Simulation summary

formula & symmetry & method & highest energy above the Pourbaix hull per Mo atom at pH 0 for potentials from −0.2 to 0.2 V [eV] \\
\hline
hexagonal Hg1 Mo3 Se3 & P63/m & derived from a Pourbaix diagram (r2SCAN, with tabulated energies of ions and oxides) & 1.09 \\
rhombohedral Mo3 S1 Se3 & R-3 & derived from a Pourbaix diagram (r2SCAN+rVV10, with tabulated energies of ions and oxides) & 0.69 \\